{"compound": "CdMnS2", "space_group": "Cm", "system": "+0.5% biaxial strain in the (100) plane", "method": "DFT (PBEsol)", "maximum local spin moment [Bohr magnetons]": 4.094, "strain energy per atom [meV atom⁻¹]": 0.293, "average in-plane normal stress (+ tensile, − compressive) [GPa]": 0.473}
{"compound": "Ce2 O3", "space_group": "P-3m1, no. 164", "system": "-1.5% biaxial strain in the (11-20) plane", "method": "hybrid DFT (HSE06)", "maximum local spin moment [Bohr magnetons]": 0.971}
{"compound": "Cd1 Cr1 O10 Si4", "space_group": "P4/ncc, no. 130", "method": "LDA+U", "maximum local spin moment [Bohr magnetons]": 3.660}
{"compound": "Cr2AlInSe6", "space_group": "Cm", "system": "spins ferromagnetic", "method": "rev-vdW-DF2", "maximum local spin moment [Bohr magnetons]": 2.967}
{"compound": "Ag1 Cr4 Hg1 Se8", "space_group": "F-43m, no. 216", "system": "spins parallel", "method": "WC", "maximum local spin moment [Bohr magnetons]": 3.111}
{"compound": "Al1 Cr1 Hf1 Ru1", "space_group": "F-43m, no. 216", "system": "+1.6% biaxial strain in the (111) plane", "method": "DFT (PBEsol)", "maximum local spin moment [Bohr magnetons]": 2.783, "strain energy per atom [meV atom⁻¹]": 8.488, "average in-plane normal stress (+ tensile, − compressive) [GPa]": 5.640}
{"compound": "In2NiFeF7", "space_group": "Imm2", "method": "PBE+U", "maximum local spin moment [Bohr magnetons]": 4.390}
{"compound": "NiMoO4", "space_group": "Cmcm", "system": "spins up-down-up-down", "method": "rVV10+U", "maximum local spin moment [Bohr magnetons]": 1.817, "energy measured from the state obtained with initially parallel spins [meV per Ni atom]": -2.627, "observed": "NiMoO4 (C2/m): ordered moment = 1.45 μB (for Ni, 1.5 K, neutron powder diffraction)"}
{"compound": "Fe2 N3 Na1 Sr2", "space_group": "Cc, no. 9", "system": "on the lattice of NaBa2Fe2N3", "method": "DFT (r2SCAN)", "maximum local spin moment [Bohr magnetons]": 2.887}
{"compound": "Bi1 Cr1 O3", "space_group": "R3c, no. 161", "method": "DFT (r2SCAN)", "remark": "not the ground state", "maximum local spin moment [Bohr magnetons]": 2.838, "observed": "Bi1 Cr1 O3 (monoclinic distorted perovskite, C2/c): ordered moment = 2.55 μB (powder, for Cr, neutron diffraction)"}
{"compound": "Fe1 Mn1 O8 Sb2", "space_group": "Cmmm, no. 65", "method": "hybrid DFT (HSE06)", "maximum local spin moment [Bohr magnetons]": 4.271}
{"compound": "TlCdCrCl6", "space_group": "P312", "method": "DFT (PBEsol)", "maximum local spin moment [Bohr magnetons]": 2.815, "E_MCA (positive: easy axis, negative: easy plane) [meV atom⁻¹]": -0.001, "volumetric magnetocrystalline anisotropy Kmc (positive for easy axis, negative for easy plane) [MJ/m³]": -0.005, "M_orb for the most magnetic atomic species [Bohr magnetons]": -0.026}
{"compound": "MnTiF6", "space_group": "P-1", "method": "BLYP", "maximum local spin moment [Bohr magnetons]": 4.519}
{"compound": "B1 Fe1", "space_group": "Cmcm, no. 63", "system": "spins 120° spiral", "method": "DFT (PBEsol)", "maximum local spin moment [Bohr magnetons]": 1.069, "energy referenced to the calculation started from parallel spins [meV per Fe atom]": 68.45, "DOS near EF (about ±0.4 eV) [states/eV per atom]": 0.972, "observed": "B1 Fe1 (Pnma): ordered moment = 1.1 μB (for Fe, 4 K, magnetisation)"}
{"compound": "Ni2 O6 Sn1 Zr1", "space_group": "R3, no. 146", "system": "spins alternating (0001) planes", "method": "DFT (PBEsol)", "maximum local spin moment [Bohr magnetons]": 1.429, "E − E(FM start) [meV per Ni atom]": -69.93}
{"compound": "Mg1 Ni2 O3", "space_group": "C2/m, no. 12", "method": "DFT (r2SCAN)", "maximum local spin moment [Bohr magnetons]": 1.692}
{"compound": "PuF3", "space_group": "P63/m", "method": "DFT (r2SCAN)", "maximum local spin moment [Bohr magnetons]": 4.981}
{"compound": "Cr2 Mn1 Se6 Sn1", "space_group": "R3, no. 146", "method": "DFT (r2SCAN)", "maximum local spin moment [Bohr magnetons]": 4.392}
{"compound": "ordered Ag2FeSnSe3.5S0.5", "space_group": "Pm, no. 6", "system": "at 4 GPa", "method": "OFR2", "maximum local spin moment [Bohr magnetons]": 3.159}
{"compound": "Cr1 In1 Pt2", "space_group": "P4/mmm, no. 123", "system": "+1.2% biaxial strain in the (001) plane", "method": "DFT (LDA)", "maximum local spin moment [Bohr magnetons]": 3.385}
{"compound": "Hf1 S8 Sn2 V1", "space_group": "P3m1, no. 156", "system": "spins alternating (0001) planes", "method": "HSE06+D3(BJ)", "maximum local spin moment [Bohr magnetons]": 1.145, "ΔE with respect to the FM-initialized state [meV per V atom]": -0.01}
{"compound": "Ba1 Fe2 O14 P4", "space_group": "C2/c, no. 15", "method": "DFT (PBEsol)", "remark": "not the ground state", "maximum local spin moment [Bohr magnetons]": 3.998}
{"compound": "Cr1 F6 V1", "space_group": "R-3, no. 148", "method": "DFT (PBEsol)", "maximum local spin moment [Bohr magnetons]": 2.908}
{"compound": "Ir1 Mn3 Rh1 S8", "space_group": "Cm, no. 8", "system": "at 4 GPa", "method": "hybrid DFT (HSE06)", "maximum local spin moment [Bohr magnetons]": 4.482}